DFT results

HgCdSTe in P3m1, biaxially strained by -0.5% in the (0001) plane; DFT-PBEsol; strain normal to the (0001) plane 0.404 %
barium strontium titanium oxide BaSr$_2$Ti$_3$O$_9$ in P$\bar{3}$m1, biaxially strained by -2% in the (0001) plane; DFT-PBE; mean electron mass 0.56 m_e
AgTe3 in Im-3m; DFT-PBE; energy of formation 0.0 eV/atom
In$_2$MgGeO$_6$ in P$\bar{6}$m2; MACE-MPA-0 (machine-learned potential); bulk modulus 139 GPa
Ga$_2$In$_2$SeTe$_3$ in Pmm2; revTPSS; calculated band gap 0.0 eV
CrPCl, two-dimensional structure, uniaxial strain of +2% in the sheet plane, transverse to the shortest primitive vector; HSEsol; largest spin moment on one atom 2.872 μB
ordered Sn$_{0.5}$Si$_{0.5}$O$_2$ in P2, +2.4% biaxial strain parallel to (100), zero out-of-plane strain; vdW-DF-cx; calculated band gap 2.1 eV
Cd$_2$AsCl in R3m, biaxially strained by +2.4% in the (0001) plane; WC (remark: without LO-TO splitting); top optical phonon 209 cm-1
TaTiSi2 in P21/m; MACE-MPA-0 (machine-learned potential); volume 15 Å³/atom
intermetallic CaGa$_2$ in R$\bar{3}$m; DFT-PBEsol; density 4.179 g/cm³; mean distance to the nearest neighbour 2.781 Å; lattice constant a 3.732 Å; lattice constant c 17.74 Å; mean distance from the Ga site to its 3 nearest neighbours 2.631 Å
intermetallic Ag$_3$Zn in Pm$\bar{3}$m; LAK; calculated band gap 0.0 eV
Ag$_3$SBr in R32; PET-OMAD-S (machine-learned potential) (remark: without LO-TO splitting); top optical phonon 296 cm-1
niobium molybdenum vanadium oxide NbMoV$_2$O$_8$ in Pmmm; DFT-PBE; density of states within about 0.4 eV of the Fermi level 0.517 states/eV per atom; spin polarisation near the Fermi level 60.99 %; largest spin moment on one atom 1.569 μB
MgZnO2 in R3m, -1.2% biaxial strain in the (0001) plane; PBE0; calculated smallest direct gap 4.111 eV; vs experiment: MgZnO2 (alloy, P63mc): band gap = 4.5 eV (film)
indium gallium nitride In$_2$GaN$_3$ in P$\bar{3}$m1, biaxially strained by +1.5% in the (10$\bar{1}$0) plane; DFT (LDA); lowest optical phonon at the zone centre (negative if imaginary) -48.84 cm⁻¹
intermetallic YNbCoAu in Amm2, [001] axis strained uniaxially by -0.75%; DFT-PBEsol; volume 18 Å³/atom
chromium tungsten boride CrWB$_2$ in Amm2; DFT (LDA); volume 9 Å³/atom
intermetallic CuAl$_5$ in Pmmn, at p = 1.5 GPa; PET-OMat-S (machine-learned potential); volume 15 Å³/atom
Ga4N3P in P3m1; r2SCAN+rVV10 (remark: doubtful: the cell may not be fully relaxed); volume 19 Å³/atom
H$_2$O in P4$_2$nm, [001] axis strained uniaxially by +3.6%; DFT (LDA); volume 5 Å³/atom; vs experiment: unstrained H2O (R-3): volume = 8.45 Å³/atom (diffraction)
GaP$_2$N$_3$ in Cmcm; r2SCAN+rVV10; density 4.354 g/cm³; mean distance to the nearest neighbour 1.729 Å; lattice constant a 3.363 Å; lattice constant b 14.68 Å; lattice constant c 5.370 Å; mean distance from the P site to its 3 nearest neighbours 1.744 Å
PtTlCsCl$_3$Br$_3$ in R3m; DFT (LDA); volume 27 Å³/atom
intermetallic Fe$_3$CoPd$_4$Ni$_4$ in Pmm2; DFT-r2SCAN; net moment 1.3 μB/atom
Bi$_3$SbTe$_6$ in Cm, biaxially strained by -2% in the (100) plane; PBE+D3(BJ); longest distance from Bi to its first shell of neighbours 3.231 Å; strain normal to the (100) plane 2.210 %